Simulation summary

According to PBE, Mn2 O1 Te1 [R-3m] has a total magnetic moment per atom of 0.00 μB/atom.
According to PET-MAD-S 1.6 (machine-learned potential), Cd1 Te2 Zn1 [P3m1] (ε_[11-20] = -1.5%, uniaxial) has a strain energy of 1.046 meV/atom and a uniaxial stress (tension positive) of -0.709 GPa.
According to PBEsol, As3 S1 Se2 [P-3m1] (at a pressure of 5 GPa) has a dilatation ΔV/V of -6.616 %.
At the PBEsol level, Cl4 Li2 Mn1 [Cmmm] shows a cell volume per atom of 19.1 Å^3/atom.
At the r2SCAN level, C2 Mo1 W1 [Pmm2] (ε_[010] = +1.6%, uniaxial) shows a cell volume per atom of 10.5 Å^3/atom.
According to PBE, Al1 La2 Pb2 Pt1 [Imm2] has a cell volume per atom of 28.1 Å^3/atom.
According to MACE-MPA-0 (machine-learned potential), Al2 Ni7 Si2 [P-6m2] has a formation energy from the elements of -0.47 eV per atom.
At the r²SCAN+rVV10 level, Te4 Ti5 [I4/m] (at a pressure of 8 GPa) shows a calculated electronic band gap of 0.00 eV.
According to PET-OMat-S (machine-learned potential), Cu1 F12 Ni1 Rh2 [P-1] has a polycrystalline shear modulus in the Voigt-Reuss-Hill approximation of 26.75 GPa and a VRH Young's modulus of 64.81 GPa.
According to PET-OMat-S (machine-learned potential), Hg1 In1 K1 Na1 [P4/nmm] has a formation energy from the elements of -0.11 eV per atom.
At the PBE+U level, Sr2VTaO6 [I4/m] shows a total magnetic moment per atom of 0.00 μB/atom.
According to optB88-vdW, Hf1 S1 Se1 [P3m1] (under biaxial strain of -2.4% in the (0001) plane) has a strain energy of 13.84 meV/atom and a mean in-plane stress σ_∥ (positive = tensile) of -3.962 GPa.
According to revTPSS, O6 Pb2 Sn1 Ti1 [P4/mmm] has a calculated electronic band gap of 1.89 eV.
At the PBEsol level, Ca3ZrCAs2 [P-6m2] shows a cell volume per atom of 23.7 Å^3/atom.
In the lab, Mg1 O3 Ti1 (R-3) shows a highest zone-centre phonon of 714 cm⁻¹ (powder, 293 K, Raman spectroscopy). According to PET-OMat-S (machine-learned potential), Mg1 O3 Ti1 [R3m] (remark: without LO-TO splitting) has a highest-frequency Γ mode without LO–TO splitting of 705 cm-1.
At the LDA level, HfZrNi2Si4 [Pm] (-1.5% biaxial strain in the (001) plane) shows a calculated electronic band gap of 0.00 eV.
Experimentally, TaN (phase not stated) has a bulk modulus of 288 GPa. According to PBE, delta-TaN has a bulk modulus of 332 GPa.
Experiment gives C1 Si1 (24-layer polytype, R3m) a volume of 10.37 Å³/atom (diffraction). At the PBE level, C1 Si1 [Pm] shows a cell volume per atom of 10.6 Å^3/atom.
At the MACE-MPA-0 (machine-learned potential) level, Pb8 S3 Se5 [Pmm2] shows a cell volume per atom of 29.1 Å^3/atom.
At the rVV10 level, O2 Pb1 Zn1 [P4mm] shows a cell volume per atom of 16.6 Å^3/atom.
At the PBE level, Cu1 Si2 Zr1 [P4/nmm] shows a formation energy from the elements of -0.54 eV per atom.
According to PBE, MnP-type PdGe [Pnma] (+1% uniaxial strain along [100]) has a D(E) averaged from about 0.2 eV below to about 0.2 eV above E_F of 0.277 states/eV per atom, a strain energy of 0.120 meV/atom and a uniaxial stress (tension positive) of 0.552 GPa.
At the EAM (force field) level, Co2Pd2Fe [R3m] shows a cell volume per atom of 12.9 Å^3/atom.
At the AM05 level, Br1 Rb1 [Fm-3m] (lattice parameters set to RbI values) shows a hole eff. mass (directional harmonic avg.) of 2.167 m_e.